Simulation summary

Experiment gives unstrained NbAs (I41md) a band gap of 0 eV (a metal, no gap). niobium arsenide in I4₁md, no. 109 (+1.2% biaxial strain in the (100) plane) was studied in SOGGA11, where its computed electronic band gap equals 0.00 eV.
LiC₂O₂ in C2/m, no. 12 (-1% biaxial strain in the (010) plane) was studied in HSE06, where its computed electronic band gap equals 3.69 eV.
In2MnCuF6 in Fm-3m was studied in rev-vdW-DF2, where its computed electronic band gap equals 0.00 eV.
Within r2SCAN+D3(BJ), lithium aluminum disulfide in P4̄m2, no. 115 is found to have a computed electronic band gap of 3.73 eV.
SnGa₄Sb₂Te in I4̄2m, no. 121 (at 8 GPa) was studied in HSE06, where its computed electronic band gap equals 1.21 eV.
ZnAu₂Zr in P4/mmm, no. 123 was studied in HSE06, where its computed electronic band gap equals 0.00 eV.
Within AM05, PbSn₃Mg₂As₄ in Pm, no. 6 is found to have a computed electronic band gap of 0.00 eV.
MoNi in Pmma (+2.25% shear strain between [001] and [100]) was studied in PBEsol, where its computed electronic band gap equals 0.00 eV.
Within rVV10, Zr4P2SeS3 in Pm is found to have a computed electronic band gap of 0.00 eV.
Al₄NP₂As in Pm, no. 6 (on the lattice of Ga4NP2As) was studied in r2SCANh, where its computed electronic band gap equals 0.71 eV.
In experiments on CdAs2 (I4122), the band gap is 1.0 eV (approximate value, crystalline). cadmium diarsenide in P3̄m1, no. 164 was studied in HISS+SOC, where its computed electronic band gap equals 0.00 eV.
Na2AlGaS4 in I-42m (on the lattice of Na2AlGaSe4) was studied in r2SCANh, where its computed electronic band gap equals 3.60 eV.
In the lab, SiC (4H, P63mc) at ambient pressure shows a band gap of 3.27 eV (298 K). silicon carbide in Cmmm, no. 65 (at 9 GPa) was studied in r2SCAN+D3(BJ), where its computed electronic band gap equals 0.00 eV.
Within PBEsol+DMFT, rhombohedral lanthanum ferrite (-1.2% biaxial strain in the (0001) plane) is found to have a computed electronic band gap of 2.73 eV.
In2Ga4As3Sb3 in P3m1 was studied in HSE12, where its computed electronic band gap equals 0.38 eV.
Within HSE12s+SOC, RhAu₇ in Fm3̄m, no. 225 (on the lattice of Ir7Rh) is found to have a computed electronic band gap of 0.00 eV.
CaSr₂BaSe₄ in P2/m, no. 10 (-1% uniaxial strain along [100]) was studied in GLLB-SC, where its computed electronic band gap equals 4.12 eV.
Within HLE17, AgRb₂Sb in Cmcm, no. 63 is found to have a computed electronic band gap of 1.68 eV.
Within PBEsol, RuTi₂Si₂ in Immm, no. 71 (-0.8% biaxial strain in the (001) plane) is found to have a computed electronic band gap of 0.00 eV.
LaKO₂ in R3̄m, no. 166 was studied in r²SCAN, where its computed electronic band gap equals 4.25 eV.
Within HSE06, HgPb₂S₂Se in P3̄m1, no. 164 is found to have a computed electronic band gap of 0.75 eV.
Within WC, ZnMg₃O₄ in P3m1, no. 156 (+2% uniaxial strain along [0001]) is found to have a computed electronic band gap of 2.01 eV.
TiTeH₂ in R3̄m, no. 166 (on the lattice of HfTeH2) was studied in HSE06, where its computed electronic band gap equals 0.00 eV.
epsilon-Ti2N in P42/mnm (-3% biaxial strain in the (110) plane, other dimensions held) was studied in PBEsol, where its computed electronic band gap equals 0.00 eV.